According to r2SCAN meta-GGA, ZrRhAl<sub>2</sub> in P4/mmm, no. 123 has a cell parameter a of 3.014 Å and a unit-cell edge length c of 7.080 Å.
At the DFT (PBEsol) level, neutral antisite calcium on the indium sublattice in Ca<sub>2</sub>InBiN in P4/mmm, no. 123 (30-atom cell) shows a density of states N(E) averaged over approximately E<sub>F</sub> ± 0.4 eV of 0.179 states/eV per atom.
Experimentally, undoped SiO2 (P42/mnm) has an optical gap of 8.75 eV (single crystal, 290 K, optical absorption threshold). According to HSE06 hybrid DFT, Pb substituting for Si in stishovite (SiO2) in P42/mnm (1 in 16) has a calculated largest E<sub>g</sub> near the Fermi energy of 5.537 eV and a calculated HOMO-LUMO gap of 5.537 eV.
At the r2SCAN meta-GGA level, Bi substituting for Si (site 1 of 3) in PtNi2Si3 in R3m (1 in 12) shows a cell parameter a of 3.717 Å, a unit-cell edge length c of 21.35 Å, an average distance from the dopant site to its 10 nearest neighbors of 2.814 Å and a change in average atomic volume of 4.549 %.
According to HSEsol, a neutral molybdenum-site vacancy (next to 2 Mo and 6 W) in W<sub>5</sub>Mo<sub>3</sub> in Pmm2, no. 25 (32-atom cell) has a density of states N(E) averaged over approximately E<sub>F</sub> ± 0.4 eV of 0.388 states/eV per atom.
At the r2SCAN+D3(BJ) level, neutral antisite phosphorus on the arsenic sublattice (site 4 of 5) in In<sub>4</sub>Al<sub>3</sub>P<sub>2</sub>As<sub>5</sub> in P1, no. 1 (28-atom cell) shows a calculated largest E<sub>g</sub> near the Fermi energy of 1.304 eV and a calculated HOMO-LUMO gap of 1.304 eV.
According to r2SCAN meta-GGA, a (010) slab of silver aluminium sulfide in Pna2<sub>1</sub>, no. 33 (3.9 Å film) has a surface energy of 0.48 J/m^2.
At the r2SCAN meta-GGA level, a silicon atom occupying a carbon lattice site in Nb<sub>2</sub>CN in P-6m2, no. 187 (1 in 8) shows a density of states N(E) averaged over approximately E<sub>F</sub> ± 0.4 eV of 0.392 states/eV per atom.
At the DFT (PBEsol) level, a neutral Se vacancy (4-fold site) in K2Se5 in C2/m (28-atom cell, K-rich) shows a formation energy of 0.30 eV.
At the r2SCAN+SOC level, Ba<sub>3</sub>Rh<sub>3</sub>CuIr<sub>2</sub>Sn<sub>6</sub> in F222, no. 22 (remark: doubtful: it includes the strain energy of another functional's geometry) shows an energy of mixing ΔE<sub>mix</sub> (reference states: BaRhIrSn<sub>2</sub> and BaRhCuSn<sub>2</sub>, both in space group I-4m2) of -2.447 meV/atom.
At the r2SCAN+SOC level, BaVAs2O8 in C2/m shows a largest local spin magnetic moment μ<sub>spin</sub> of 0.989 μB and a maximum absolute local orbital moment of 0.024 μB.
According to SCAN+rVV10, a neutral Sc interstitial in ScPt2Zn in P63/mmc (32-atom cell) has a density of states N(E) averaged over approximately E<sub>F</sub> ± 0.4 eV of 0.375 states/eV per atom.